First-principles data

Compound	Space group	Case	Theory	Remark	Highest optical phonon frequency at Γ [cm-1]	experiment
tetragonal Ir2PdGa3	P4/mmm	-	PBEsol	without LO-TO splitting	246	-
tetragonal RuCoNiAl3	P4mm	-2% (110) biaxial strain	PBEsol	without LO-TO splitting	420	-
tetragonal AgInSnTe4	I-4	-	PBEsol	without LO-TO splitting	185	-
ZrCuGa	F-43m	-	PBEsol	without LO-TO splitting	241	-
tetragonal PdAgSn4	P4/mmm	-	MACE-MPA-0 (machine-learned potential)	without LO-TO splitting	131	-
monoclinic Sr2Nb2O7 (strontium pyroniobate)	C2/m	-	PET-OMAD-S (machine-learned potential)	without LO-TO splitting	842	Sr2Nb2O7 (Cmc21): highest zone-centre phonon 864.9 cm⁻¹ (300 K, Raman scattering)
TiPdGe	P-62m	+0.5% uniaxial strain along [11-20]	r2SCAN	without LO-TO splitting	259	-
Ta2CrMn2Co	C2/m	-	PBEsol	without LO-TO splitting	344	-
tetragonal SrSnN2	I-42d	-	PET-OMat-S+D3(BJ) (machine-learned potential)	without LO-TO splitting	644	-
trigonal Ba3SrTa2O9	P-3m1	+1% (0001) biaxial strain	PBEsol	without LO-TO splitting	824	-
rhombohedral LiLa2FeO6	R-3	-	MACE-MPA-0 (machine-learned potential)	not the ground state; without LO-TO splitting	501	-
rhombohedral CuTaO3	R-3c	-	PBEsol	without LO-TO splitting	827	-
rhombohedral CdMg4S2Se3	R3m	-	PBEsol	without LO-TO splitting	380	-
In2Ga3P2As3	Imm2	-2% biaxial strain in the (001) plane	HSE06	without LO-TO splitting	366	-
Cu3Au-type PtCu3	-	P = 3 GPa	PET-OMAD-S (machine-learned potential)	without LO-TO splitting	243	-
orthorhombic La3Al2	Immm	-	PBEsol	without LO-TO splitting	308	-